Crystal	Space group	Case	Method	Result	observed
hexagonal BSn3Zr5	#193	-	r²SCAN	volume 20.5 Å^3/atom	-
trigonal AsCoTeV	#156	-	r²SCAN	E_f -0.29 eV per atom	-
orthorhombic FeHO2	#43	-	r²SCAN+U	energy relative to competing phases 19 meV atom⁻¹	-
RbCrBr3	C2/c	-	r²SCAN+rVV10	maximum local magnetic moment 3.50 μ_B; μ_0M_s 0.00 T; energy of the lowest non-ferromagnetic order relative to the ferromagnetic state -33 meV per magnetic atom	-
Pd8Zn	I4/mmm	-	r²SCAN	total magnetic moment per atom 0.00 μ_B/atom	-
orthorhombic AlK2LiSb2	#72	-	GGA-PBE	volume 30.6 Å^3/atom	-
tetragonal LiMn2Se4Zn	#82	-	GGA-PBE	density 4.34 g/cm³; cohesive energy 3.23 eV per atom; D(E_F) 0.38 per eV per atom	-
triclinic F6RbSb	#1	-	GGA-PBE	total magnetic moment per atom 0.00 μ_B/atom	-
VCo5Pt2	Pmmn	-	PBEsol+DMFT at 600 K with a fixed double counting	minimum of the magnetic-ion character at the VBM and at the CBM (DMFT, 0 if gapless or if the gap is set by a wide band) 0.0 %	-
ZrRuSb	F-43m	-	r²SCAN	shear modulus 49 GPa; Young's modulus E 133 GPa	-
rhombohedral C2OS2U5	#160	-	r²SCAN	E_f -1.32 eV per atom	-
tetragonal Cl2OPd2	#141	-	HSE	total magnetic moment per atom 0.00 μ_B/atom	-
monoclinic Ca2Fe2NSi2	#12	-	r²SCAN	density 3.87 g/cm³; energy relative to competing phases 105 meV atom⁻¹; cohesive energy 4.53 eV per atom; D(E_F) 0.36 per eV per atom	-
monoclinic FeFrO6Sn2	#13	-	r²SCAN+U	E_f -1.82 eV per atom	-
perovskite BaHfS3	-	-	HSE	calculated E_g^dir 2.04 eV	-
BaMgBiBr	P-3m1	-	r²SCAN+rVV10	E_f -1.39 eV per atom	-
rhombohedral As2Eu3O6	#166	-	r²SCAN	volume 15.3 Å^3/atom	-
triclinic AgBrI8	#1	-	r²SCAN+rVV10	total magnetic moment per atom 0.00 μ_B/atom	-
monoclinic Ag2O2Pb	#15	-	GGA-PBE	E_f -0.53 eV per atom	-
tetragonal BFN2Sr2	#129	-	r²SCAN	E_f -1.95 eV per atom	-
orthorhombic LiMnO4V	#63	-	r²SCAN	maximum spin polarization of the current over all directions 0.0 %; maximal altermagnetic spin-splitting energy 0.00 eV; mean altermagnetic spin-splitting energy ⟨ΔE⟩ 0.000 eV; energy by which the lowest altermagnetic ordering is favored over its best non-AM competitor -5.6 meV per magnetic atom	-
rhombohedral CsO2Tl	#166	-	r²SCANh	total magnetic moment per atom 0.00 μ_B/atom	-
hexagonal Cd3KNa2P3	#193	-	r²SCAN	volume 24.6 Å^3/atom	-
monoclinic Na4P2S7	#8	-	HSE	calculated band gap 3.23 eV	-
trigonal P2SrZn2	#164	-	r²SCAN+rVV10	density 4.60 g/cm³; energy relative to competing phases -99 meV atom⁻¹; cohesive energy 3.32 eV per atom	-
tetragonal BBeFe4	#124	transition: Curie	PBE linear response, mean field	MFA Curie temperature from linear-response J_ij 1363 K	-
hexagonal B2Co3Lu	#191	-	r²SCAN	volume 10.4 Å^3/atom	volume = 10.77 Å³/atom (diffraction)
tetragonal Co2Ga2Th	#139	-	r²SCAN	maximum local magnetic moment 1.33 μ_B; μ_0M_s 0.00 T; abs(P(E_F)) 0.0 %; energy of the lowest non-ferromagnetic order relative to the ferromagnetic state -76 meV per magnetic atom	-
TlBSe3	Cc	-	HSEsol	total magnetic moment per atom 0.00 μ_B/atom	-
LaRuGe3	I4mm	-	GGA-PBE	volume 20.3 Å^3/atom	-
orthorhombic As2Si2Te	#36	-	r²SCAN	calculated band gap 1.12 eV	-
orthorhombic CsI3Ra	#62	-	GGA-PBE	total magnetic moment per atom 0.00 μ_B/atom	-